First-principles data

formula  symmetry  system  theory  remark  result  experimental value
Sb4SSe5  C2/m  -  r²SCAN+D3(BJ)  -  computed band-gap energy 0.00 eV  -
Hf3CrAl2C2  P3m1  -  SevenNet-0 (machine-learned potential)  -  arithmetic mean of the Voigt and Reuss shear moduli 57.99 GPa; E_VRH 151.9 GPa; elastic stiffness c11 189.6 GPa; elastic stiffness c12 80.25 GPa; elastic stiffness c13 111.1 GPa; elastic stiffness c33 229.5 GPa  -
Mg8 S1 Se7  #156  -  GLLB-SC  -  computed band-gap energy 5.11 eV  -
Au1 Ge1 In2 Sr1  #107  -  PBEsol  -  volume 24.0 Å³ per atom  -
Mn2CuCoSe4  P-42m  -  MACE-MPA-0 (machine-learned potential)  -  volume 22.9 Å³ per atom  -
ZrV2N  P4/nmm  -  PET-OMat-S (machine-learned potential)  -  volume 13.2 Å³ per atom  -
C20H10N2  #2  2 GPa  r²SCAN+D3(BJ)  -  maximum distance from C to its first-shell neighbors 1.443 Å; relative volume change -10.21 %  -
Ag1 Co1  #11  -  MACE-MPA-0 (machine-learned potential)  doubtful  K0 117 GPa  -
Cd1 O4 Sn1 Zn1  #51  uniaxially strained by -2% along [001]  r²SCAN  doubtful  mh* (harmonic average over directions) 3.212 mₑ  -
As1 Cu1 Eu1  #129  -  r²SCAN  -  net spin moment 2.33 μB/atom  As1 Cu1 Eu1 (hexagonal BeZrSi-type, P63/mmc): saturation moment per atom 2.347 μB (single crystal, in a saturating field, 2 K, magnetometry)
Al4 Ba2 Ga3 Ge1  #115  +1.5% isotropic strain within the (001) plane  r²SCAN  -  mean density of states in a window of roughly ±0.2 eV centred on EF 0.216 states/eV per atom; strain-induced change in total energy 3.401 meV/atom; direction-averaged in-plane stress σip (positive for tension) 1.564 GPa  -
N4 Ti1 W1 Zr2  #12  -1.5% biaxial strain parallel to (100), zero out-of-plane strain  PBEsol  -  computed band-gap energy 0.00 eV  -
Cl4 Cs2 I2 Nb1  #139  -  r²SCAN  -  formation energy from the elements -1.72 eV/atom  -
As1 B1 Ga4 N4  #160  -  LDA  -  mean density of states in a window of roughly ±0.2 eV centred on EF 0.117 states/eV per atom  -
C6H4S4  P21/c  at 4.5 GPa  HSE06+D3(BJ)  -  computed min. direct gap 1.746 eV  -
I1 Te1  #2  -  r²SCAN+D3(BJ)  -  me* 0.32 mₑ  -